CePdGa6 (P4/mmm): theory against experiment

### Lattice constant a
| source | value | notes |
|---|---|---|
| measured | 4.35 Å | single crystal, single-crystal X-ray diffraction |
| measured | 4.345 Å | layered tetragonal, single crystal X-ray diffraction |
| PBE | 4.387 Å | calculated |
| PBEsol | 4.313 Å | calculated |
| r²SCAN | 4.346 Å | calculated |

### Lattice constant c
| source | value | notes |
|---|---|---|
| measured | 7.917 Å | layered tetragonal, single crystal X-ray diffraction |
| measured | 7.922 Å | single crystal, single-crystal X-ray diffraction |
| PBE | 7.92 Å | calculated |
| r²SCAN | 7.806 Å | calculated |
| PBEsol | 7.788 Å | calculated |

### Net moment
| source | value | notes |
|---|---|---|
| measured | 0.1375 μB | saturation moment per atom, layered tetragonal, single crystal, in a saturating field, 2 K, SQUID magnetization |
| PBE | 0.075 μB/atom | calculated |
| PBEsol | 0.029 μB/atom | calculated |
| r²SCAN | 0.128 μB/atom | calculated |
| optPBE-vdW | 0.101 μB/atom | calculated |
| WC | 0.089 μB/atom | calculated |
| MS2 | 0.088 μB/atom | calculated |
| PBEsol+U+SOC | 0.031 μB/atom | calculated |